Calculated properties

## K2SeI2Br4 (space group I4/m)
r2SCAN+rVV10 results
volume: 33 Å³ per atom

## YAu3Ga2 (space group C2/m)
DFT (r2SCAN) results
volume: 19 Å³ per atom

## La2AgAuSi2 (space group P-6m2)
DFT (r2SCAN) results
volume: 24 Å³ per atom

## cotunnite-type PbBr2 (space group Pnma)
r2SCAN+rVV10 results
volume: 30 Å³ per atom
lab value: volume = 30.32 Å³/atom (diffraction)

## BaLaZn2Ge2 (space group P-3m1)
DFT (r2SCAN) results
volume: 25 Å³ per atom

## Ba2SrMoO6 (space group Fm-3m)
DFT (r2SCAN) results
volume: 16 Å³ per atom

## Fe2Co5SiB2 (space group P4/mbm)
DFT (r2SCAN) results
volume: 10 Å³ per atom

## WRhPt3 (space group C2/c)
DFT (r2SCAN) results
volume: 15 Å³ per atom

## Sr6Au5P (space group Immm)
DFT (r2SCAN) results
volume: 27 Å³ per atom

## LaMn2GeN (space group Cmcm)
DFT (r2SCAN) results
volume: 17 Å³ per atom

## Ca2CoCuN (space group P4/mmm)
DFT (r2SCAN) results
volume: 17 Å³ per atom

## Na4UO2(CO3)3 (space group P-3c1)
DFT (r2SCAN) results
volume: 13 Å³ per atom
lab value: volume = 12.74 Å³/atom (293 K, diffraction)

## Ni5AuTe8 (space group F-43m)
DFT (r2SCAN) results
volume: 23 Å³ per atom

## Cs3Ac3ThSe8 (space group R-3m)
r2SCAN+rVV10 results
volume: 40 Å³ per atom

## Tl5Nb2Cl12 (space group C2/m)
r2SCAN+rVV10 results
volume: 28 Å³ per atom

## TiGe (space group Pnma)
DFT (r2SCAN) results
volume: 16 Å³ per atom

## Fe4RuRh15 (space group P4/mmm)
DFT (r2SCAN) results
volume: 14 Å³ per atom

## CeEuOS2 (space group P4/nmm)
DFT (r2SCAN) results
volume: 22 Å³ per atom

## Ba3CuPtO6 (space group C2/c)
DFT (r2SCAN) results
volume: 16 Å³ per atom

## Cs3NbH8 (space group Cm)
DFT (r2SCAN) results
volume: 18 Å³ per atom

## C12H36AgBiI12N4 (space group P-1)
r2SCAN+rVV10 results
volume: 15 Å³ per atom
lab value: volume = 14.88 Å³/atom (100 K, diffraction)

## Pd14CuGa (space group Amm2)
DFT (r2SCAN) results
volume: 15 Å³ per atom

## CsSmTe2 (space group R-3m)
r2SCAN+rVV10 results
volume: 40 Å³ per atom

## BaLaAgTe2S (space group Cmcm)
r2SCAN+rVV10 results
volume: 31 Å³ per atom